Simulation summary

Formula & Symmetry & Case & Method & Result & experiment \\
\hline
TiGeO$_4$ & Pmc2$_1$, orthorhombic & neutral Ti monovacancy, calculated in a cell of 24 atoms & DFT (PBEsol) & computed maximum gap around the Fermi energy 1.657 eV; computed E$_{gap}$ (HOMO-LUMO) 0.259 eV & - \\
2H-GaS & - & - & RS-DDH & computed maximum gap around the Fermi energy 2.632 eV; computed E$_{gap}$ (HOMO-LUMO) 2.632 eV & band gap = 2.58 eV (2H beta layered hexagonal, 300 K, optical absorption) \\
Rb2NaScBr6 & I4/m & - & DFT-LDA & computed maximum gap around the Fermi energy 3.107 eV; computed E$_{gap}$ (HOMO-LUMO) 3.107 eV & - \\
ZnInAlTe$_4$ & I$\bar{4}$, tetragonal & Pb atom occupying an In lattice site, substitution level 1/8 & HSE06 hybrid DFT & computed maximum gap around the Fermi energy 0.747 eV; largest local spin magnetic moment μ$_{spin}$ 0.140 μ_B & - \\